At the DFT (PBEsol) level, trigonal MgZn2O3 (P3m1) (ε_[11-20] = +1.2%, uniaxial) (remark: doubtful) shows a static dielectric constant ε_0 of 8.6.

According to DFT (r2SCAN), rhombohedral In5Al3P4Sb4 (R3m) (+1.6% (0001) biaxial strain, out-of-plane dimension fixed) has a mean nearest-neighbour distance of 2.580 Å, a shortest In–neighbor distance in the first coordination shell of 2.562 Å and a longest In–neighbour distance in the first coordination sphere of 2.854 Å.

At the hybrid DFT (HSE06) level, FeAlSi2 (Cmcm) (+4.5% uniaxial strain along [001]) shows a density of states within about 0.2 eV of the Fermi energy of 0.232 states/eV per atom.

According to rev-vdW-DF2, SnGeSe2 (Pm) (+1.5% uniaxial strain along [010]) has a calculated E_g (direct) of 0.621 eV.

At the hybrid DFT (HSE06) level, rhombohedral CsIBr6 (R-3) shows a strong-absorption onset (α = 10 μm⁻¹) of 2.669 eV, a 589 nm reflectivity of 19.90 %, an optical constant n at 589 nm of 2.611 and an optical extinction coefficient at a wavelength of 589 nm of 0.000.

At the PET-MAD-S 1.6+D3(BJ) (machine-learned potential) level, NaAu3ZrSe2S2 (Cmm2) shows a ΔE_f of -0.71 eV per atom.

According to PET-OMAD-S (machine-learned potential), tetragonal Ir4Rh4Zn4Al3Ge (P-42m) has a shear modulus (VRH average) of 97.28 GPa, a Young's modulus E in the Hill approximation of 252.6 GPa, a single-crystal elastic constant C11 of 311.0 GPa, a single-crystal elastic constant C12 of 156.2 GPa, a single-crystal elastic constant C13 of 156.8 GPa and a single-crystal elastic constant C33 of 315.4 GPa.

According to hybrid DFT (HSE06), monoclinic zinc tantalate (C2) ((001)-plane biaxial strain: +2.4%) has a calculated band-gap energy of 5.21 eV. As measured, unstrained ZnTa2O6 (Pbcn) has a band gap of 4.36 eV.

According to PET-OMat-S (machine-learned potential), In3Ga2P2Bi3 (R3m) has a lowest ω_opt(Γ) (< 0 if imaginary) of 19.78 cm^-1.

At the AM05 level, cubic TiAg2Al (Fm-3m) shows a lowest ω_opt(Γ) (< 0 if imaginary) of 125.7 cm^-1.

According to DFT (PBEsol), PbBi2HfO6 (R3) has a lowest ω_opt(Γ) (< 0 if imaginary) of 75.31 cm^-1, an average ε_∞ of 6.649, a long-wavelength refractive index n_∞ averaged over polarisation directions of 2.579 and a birefringence (n_e − n_o) of -0.108.

At the DFT (PBEsol) level, Al2CuAgO4 (P-6m2) shows a static dielectric constant ε_0 of 10.1.

At the SCAN+rVV10 level, rhombohedral RbYbO2 (R-3m) (remark: doubtful) shows a harmonic mean of the directional hole effective masses of 0.957 m_e.

According to rVV10, triclinic C16H8F6O6S2 (P-1) (at 3 gigapascals) has a volume per atom of 9.7 A^3/atom. In experiments on C16H8F6O6S2 (P-1) at ambient pressure, the volume is 11.34 Å³/atom (100 K, diffraction).

According to hybrid DFT (HSE06), D0a MoNi3 (+2.4% (001) biaxial strain, out-of-plane dimension fixed) has a calculated band-gap energy of 0.00 eV.

According to HISS, C10H4Br2N4S4 (P21/c) (at 1 GPa) has a calculated band-gap energy of 2.03 eV.

According to DFT (r2SCAN), monoclinic Mg8TiSi3S16 (Pm) has a volume per atom of 20.2 A^3/atom.

According to revPBE0, ZnMn2TiO6 (R3) (-0.75% biaxial strain in the (0001) plane) has a calculated band-gap energy of 3.43 eV.

According to MACE-MPA-0 (machine-learned potential), monoclinic Cu3Cd2AsO6 (C2/m) has a shear modulus (VRH average) of 31.57 GPa, a Young's modulus E in the Hill approximation of 86.16 GPa, a ν_H of 0.365, a polycrystalline P-wave velocity of 5.011 km/s, a transverse elastic wave velocity in the polycrystal of 2.312 km/s and a Θ_D (elastic) of 323.8 K.

At the DFT (r2SCAN) level, monoclinic TaAsP (P2/c) (+1.6% strain along [010], no Poisson relaxation) shows a ΔE vs. the undeformed cell of 3.405 meV atom⁻¹ and an axial stress under uniaxial loading (tensile positive) of 4.092 GPa.

According to PET-OMat-S (machine-learned potential), FeCo2Ga (P4/mmm) has a volume per atom of 11.7 A^3/atom. Experimentally, FeCo2Ga (Fm-3m) has a volume of 11.80 Å³/atom (diffraction).

At the optB88-vdW level, monoclinic Cs3RhF6 (C2/m) shows a ΔE_f of -2.69 eV per atom.

According to DFT (r2SCAN), hexagonal TiNi7 (P-6m2) has a single-crystal elastic constant C13 of 144.3 GPa, a single-crystal elastic constant C33 of 348.6 GPa, a single-crystal elastic constant C44 of 61.28 GPa, a largest on-site spin moment of 0.715 Bohr magnetons, a ν_H of 0.342 and a polycrystalline P-wave velocity of 5.980 km/s.

According to DFT (PBEsol), orthorhombic GeSi4C (Imm2) (ε_[010] = +2.4%, uniaxial) has a density of states within about 0.2 eV of the Fermi energy of 0.047 states/eV per atom, a ΔE vs. the undeformed cell of 5.668 meV atom⁻¹ and an axial stress under uniaxial loading (tensile positive) of 4.499 GPa.